Calculated properties

With r²SCAN, we obtain for a random alloy of ZrGe0.1Si0.9O4 (I41/a) a volume of 9.9 Å³ per atom. With r²SCAN+rVV10, we obtain for a random solid solution of PtxIr1−xS2 (x = 0.952) (P-3m1) a volume of 18.2 Å³ per atom. With r²SCAN+rVV10, we obtain for a random solid solution of Ca4Bi1.467As0.533O (I4/mmm) a volume of 25.2 Å³ per atom. Calculations on a random alloy of SrZr0.375Hf0.625O3 (Pnma) with r²SCAN yield a volume of 13.7 Å³ per atom. Calculations on a random solid solution of Ba2V0.5Fe0.5O4 (P2_1/c) with r²SCAN+U yield a volume of 17.4 Å³ per atom. Calculations on a random solid solution of CuAl(S1−xSex)2 (x = 0.107) (I-42d) with r²SCAN yield a volume of 18.7 Å³ per atom. With r²SCAN, we obtain for TiV3O8 (Cm) a volume of 11.4 Å³ per atom. Calculations on Ba2IrCuAl4 intermetallic (Amm2) with r²SCAN yield a volume of 23.9 Å³ per atom. As measured, Mg2Mo3O8 (P63mc) has a volume of 10.93 Å³/atom (293 K, diffraction). Calculations on majindeite (Mg2Mo3O8) with r²SCAN yield a volume of 10.9 Å³ per atom. Calculations on Ba5SrO6 (C2/m) with r²SCAN yield a volume of 20.6 Å³ per atom. With r²SCAN+U, we obtain for a random solid solution of LuVxCr1−xO3 (x = 0.75) (Pnma) a volume of 10.9 Å³ per atom. With r²SCAN, we obtain for a random solid solution of MnxCo1−xPt3 (x = 0.75) (Pm-3m) a volume of 14.8 Å³ per atom. As measured, La2Mn3Cu9P7 (P-6) has a volume of 14.97 Å³/atom (173 K, diffraction). With r²SCAN, we obtain for La2Mn3Cu9P7 (P-6) a volume of 14.8 Å³ per atom. With r²SCAN, we obtain for Ba2Mn2As2O (C2/m) a volume of 23.1 Å³ per atom. With r²SCAN+U+rVV10, we obtain for TiCl2F (Immm) a volume of 20.3 Å³ per atom. Calculations on a random solid solution of Si2.625Fe0.375N4 (P6_3/m) with r²SCAN yield a volume of 10.7 Å³ per atom. Calculations on a random solid solution of YxBi1−xVO4 (x = 0.125) (I4_1/amd) with r²SCAN yield a volume of 14.2 Å³ per atom. With r²SCAN+U+rVV10, we obtain for Fe2PdBr6Cl2 (P-3) a volume of 30.1 Å³ per atom. With r²SCAN, we obtain for the titanium molybdenum carbide Ti4MoC4 (I4/m) a volume of 11.2 Å³ per atom. With r²SCAN+U, we obtain for the lanthanum titanium oxide LaTi2O5 (Pmmn) a volume of 13.5 Å³ per atom. Calculations on a random solid solution of CaxSr1−xMoO4 (x = 0.75) (I4_1/a) with r²SCAN yield a volume of 13.4 Å³ per atom. Calculations on a random solid solution of CrxMn1−xB4 (x = 0.25) (Pnnm) with r²SCAN yield a volume of 7.2 Å³ per atom. With r²SCAN+rVV10, we obtain for YFeB (P4/nmm) a volume of 15.7 Å³ per atom. Calculations on a random alloy of CuIn0.75B0.25S2 (I-42d) with r²SCAN yield a volume of 19.4 Å³ per atom.